Computed values

* ScIn₂GaO₆ [R3]: MACE-MPA-0 (machine-learned potential) bulk elastic modulus 159 GPa
* C40 moly disilicide: PBEsol bulk elastic modulus 221 GPa [observed: MoSi2 (tetragonal, I4/mmm): bulk modulus = 188.7 GPa (298 K, sample density 5.966 g/cm3, about 95% dense)]
* Sc₄GaN₅ [C2/m]: PBEsol bulk elastic modulus 213 GPa
* Ta2NbWAl12 [Pmmm]: PBEsol bulk elastic modulus 141 GPa
* SnSF2 [P4/mmm]: PBEsol bulk elastic modulus 60 GPa
* InNb2AsS4 [P-3m1]: PET-OMat-S (machine-learned potential) bulk elastic modulus 70 GPa
* WSi₃C₄ [P3m1]: PET-MAD-S 1.6 (machine-learned potential) bulk elastic modulus 224 GPa
* Li₂VNbO₆ [R3]: PET-OMAD-S (machine-learned potential) bulk elastic modulus 107 GPa
* SiSn [Fm-3m]: r2SCAN bulk elastic modulus 73 GPa
* In₅AlN₆ [P31m]: PET-OMat-S (machine-learned potential) bulk elastic modulus 131 GPa
* AuSbTe₂ [P3m1]: SevenNet-0 (machine-learned potential) bulk elastic modulus 36 GPa
* TiHfC₂ [P4/mmm]: MACE-MPA-0 (machine-learned potential) bulk elastic modulus 245 GPa
* In2ScLaO6 [P-6m2]: MACE-MPA-0 (machine-learned potential) bulk elastic modulus 122 GPa
* Ti₂VCN₂ [C2], atomic ordering with C2 symmetry: PET-MAD-S 1.6 (machine-learned potential) bulk elastic modulus 263 GPa
* NbSiC₂ [R3m]: PET-OMat-S (machine-learned potential) bulk elastic modulus 184 GPa
* CdHgS2 [Pmn21]: PBE bulk elastic modulus 52 GPa
* ideal beta-cristobalite germanium(IV) oxide: PBE bulk elastic modulus 109 GPa [observed: GeO2 (rutile, P42/mnm): bulk modulus = 257.6 GPa (ultrasonics)]
* PtPdSi₂ [P2₁/m]: PBEsol bulk elastic modulus 183 GPa
* MoNbCN [Pmm2]: PET-MAD-S 1.6 (machine-learned potential) bulk elastic modulus 266 GPa
* SnPt₂S₃Se₃ [P3m1]: PET-OMat-S+D3(BJ) (machine-learned potential) (remark: doubtful: it relaxed to a cell whose proportions differ from the given one's by over 8%) bulk elastic modulus 56 GPa
* 1T-stannic selenide [P-3m1]: PBE+D3(BJ) bulk elastic modulus 34 GPa
* MnFePdCo [P4mm]: PET-OMat-S (machine-learned potential) bulk elastic modulus 159 GPa
* Co₂Ni₂Cu₄Al₇ [P3m1]: EAM (force field) bulk elastic modulus 100 GPa
* Ti₄VCN₄ [Immm]: MACE-MPA-0 (machine-learned potential) bulk elastic modulus 276 GPa
* cubic niobium(III) nitride: PBE bulk elastic modulus 310 GPa [observed: bulk modulus = 292 GPa (single crystal, from measured single-crystal elastic constants)]
* Ba3GeSe4 [P4/mmm]: PBEsol bulk elastic modulus 42 GPa
* Ti₃CN₂ [Immm]: PET-OMat-S (machine-learned potential) bulk elastic modulus 255 GPa
* ZnHgSeTe [P3m1], on the lattice of CdHgSeTe: PBE bulk elastic modulus 24 GPa
* rock-salt columbium carbide, in the unit cell of NbN: SevenNet-l3i5 (machine-learned potential) bulk elastic modulus 347 GPa [observed: unstrained NbC (Fm-3m): bulk modulus = 296 GPa]
* GaBBi2 [P3m1]: PET-MAD-S 1.6 (machine-learned potential) bulk elastic modulus 49 GPa
* Ni [Fm-3m]: r2SCAN bulk elastic modulus 220 GPa [observed: bulk modulus = 188 GPa (fcc, 0 K)]
* MnCoTi₂O₆ [R3]: rigid-ion Morse (force field) (remark: not the ground state) bulk elastic modulus 150 GPa